First-principles data

Calculations on TiPtPb in F-43m (on the lattice of HfPtPb) with r²SCAN yield a longitudinal wave velocity of the polycrystalline aggregate of 3.690 km/s, a polycrystalline transverse sound velocity of 1.902 km/s and a θD from the mean sound velocity of 225.8 K.

Calculations on SnMg6SiNF in #216 with HSE06 yield a longitudinal wave velocity of the polycrystalline aggregate of 6.327 km/s, a polycrystalline transverse sound velocity of 3.742 km/s and a θD from the mean sound velocity of 485.6 K.

Calculations on AlNiGe in #216 with MACE-MPA-0 (machine-learned potential) yield a longitudinal wave velocity of the polycrystalline aggregate of 5.607 km/s, a polycrystalline transverse sound velocity of 2.883 km/s and a θD from the mean sound velocity of 388.5 K.

Calculations on LaAu in R-3m with r²SCAN yield a longitudinal wave velocity of the polycrystalline aggregate of 2.820 km/s, a polycrystalline transverse sound velocity of 1.090 km/s and a θD from the mean sound velocity of 118.6 K.

Calculations on Cu2Yb in #227 with PET-OMat-S (machine-learned potential) yield a longitudinal wave velocity of the polycrystalline aggregate of 3.700 km/s, a polycrystalline transverse sound velocity of 1.791 km/s and a θD from the mean sound velocity of 236.2 K.

Calculations on PdTa in #166 with r²SCAN yield a longitudinal wave velocity of the polycrystalline aggregate of 4.466 km/s, a polycrystalline transverse sound velocity of 2.100 km/s and a θD from the mean sound velocity of 277.4 K.

Calculations on Ir2RuCr in #123 (on the lattice of NbRuIr2) with PBEsol yield a longitudinal wave velocity of the polycrystalline aggregate of 5.281 km/s, a polycrystalline transverse sound velocity of 3.296 km/s and a θD from the mean sound velocity of 443.5 K.

Calculations on ScAgLiAl in F-43m with HSE06 yield a longitudinal wave velocity of the polycrystalline aggregate of 5.750 km/s, a polycrystalline transverse sound velocity of 3.446 km/s and a θD from the mean sound velocity of 442.0 K.

When IrTi3 (Pm-3n) is measured, the Debye temperature is 239 K (polycrystal, calorimetric, T³ term of the low-temperature heat capacity). With HSE06, we obtain for IrTi3 in #123 a longitudinal wave velocity of the polycrystalline aggregate of 5.610 km/s, a polycrystalline transverse sound velocity of 2.920 km/s and a θD from the mean sound velocity of 391.4 K.

With MACE-MPA-0 (machine-learned potential), we obtain for LaAgZn2 in Fm-3m a longitudinal wave velocity of the polycrystalline aggregate of 3.397 km/s, a polycrystalline transverse sound velocity of 1.472 km/s and a θD from the mean sound velocity of 177.9 K.

Calculations on ordered Nb3Al0.5In0.5 in #200 with PET-MAD-S 1.6 (machine-learned potential) yield a longitudinal wave velocity of the polycrystalline aggregate of 4.930 km/s, a polycrystalline transverse sound velocity of 2.382 km/s and a θD from the mean sound velocity of 303.1 K.

With PBEsol, we obtain for Al4Cu2NiRh in #74 a longitudinal wave velocity of the polycrystalline aggregate of 6.281 km/s, a polycrystalline transverse sound velocity of 3.330 km/s and a θD from the mean sound velocity of 475.3 K.

Calculations on AlSn5Co6 in #65 with PBEsol yield a longitudinal wave velocity of the polycrystalline aggregate of 4.442 km/s, a polycrystalline transverse sound velocity of 1.809 km/s and a θD from the mean sound velocity of 251.0 K.

Experiment gives Pd (Fm-3m) a longitudinal speed of sound of 4.68 km/s (polycrystal), a transverse speed of sound of 1900 m/s (fcc) and a Debye temperature of 275 K (fcc, calorimetric, approximate). With SevenNet-l3i5 (machine-learned potential), we obtain for Pd (palladium) in #225 a longitudinal wave velocity of the polycrystalline aggregate of 4.554 km/s, a polycrystalline transverse sound velocity of 2.156 km/s and a θD from the mean sound velocity of 289.9 K.

With MACE-MPA-0 (machine-learned potential), we obtain for MoZnBa2O6 in #225 a longitudinal wave velocity of the polycrystalline aggregate of 5.191 km/s, a polycrystalline transverse sound velocity of 2.670 km/s and a θD from the mean sound velocity of 370.0 K.

In the lab, NbCo2 (MgCu2 type, Fd-3m) shows a Debye temperature of 495 K (calorimetric, extrapolated to 0 K). With PBEsol, we obtain for NbCo2 in C2/m a longitudinal wave velocity of the polycrystalline aggregate of 6.271 km/s, a polycrystalline transverse sound velocity of 3.203 km/s and a θD from the mean sound velocity of 462.3 K.

Calculations on Cu3Li in #221 (on the lattice of AuCu3) with SevenNet-l3i5 (machine-learned potential) yield a longitudinal wave velocity of the polycrystalline aggregate of 3.763 km/s, a polycrystalline transverse sound velocity of 2.004 km/s and a θD from the mean sound velocity of 280.4 K.

Calculations on PbRhTiLi in #216 (on the lattice of LiZrRhPb) with PET-OMat-S (machine-learned potential) yield a longitudinal wave velocity of the polycrystalline aggregate of 3.717 km/s, a polycrystalline transverse sound velocity of 1.787 km/s and a θD from the mean sound velocity of 229.6 K.

With PBEsol, we obtain for YPd2 in Fd-3m a longitudinal wave velocity of the polycrystalline aggregate of 4.718 km/s, a polycrystalline transverse sound velocity of 2.334 km/s and a θD from the mean sound velocity of 296.8 K.

In the lab, Nb3Au (Pm-3n) shows a Debye temperature of 280 K (A15, calorimetric). With PET-OMat-S (machine-learned potential), we obtain for Nb3Au in Pm-3n a longitudinal wave velocity of the polycrystalline aggregate of 4.360 km/s, a polycrystalline transverse sound velocity of 1.648 km/s and a θD from the mean sound velocity of 212.4 K.

Calculations on Mn3Ga2Si in Cmmm with PBEsol yield a longitudinal wave velocity of the polycrystalline aggregate of 5.952 km/s, a polycrystalline transverse sound velocity of 3.167 km/s and a θD from the mean sound velocity of 457.4 K.

With EAM (force field), we obtain for Ti7Pt in #225 a longitudinal wave velocity of the polycrystalline aggregate of 4.897 km/s, a polycrystalline transverse sound velocity of 2.264 km/s and a θD from the mean sound velocity of 293.1 K.

Measurements on CdSe (P63mc) find a longitudinal speed of sound of 3.57 km/s (single crystal, low temperature, resonant Brillouin scattering), a transverse speed of sound of 1.59 km/s and a Debye temperature of 181 K. Calculations on NaCl-type cadmium(II) selenide with r²SCAN+D3(BJ) yield a longitudinal wave velocity of the polycrystalline aggregate of 4.167 km/s, a polycrystalline transverse sound velocity of 2.251 km/s and a θD from the mean sound velocity of 264.5 K.

Calculations on VFeAu4 in Cmmm with PBEsol (remark: doubtful) yield a longitudinal wave velocity of the polycrystalline aggregate of 3.745 km/s, a polycrystalline transverse sound velocity of 1.642 km/s and a θD from the mean sound velocity of 221.0 K.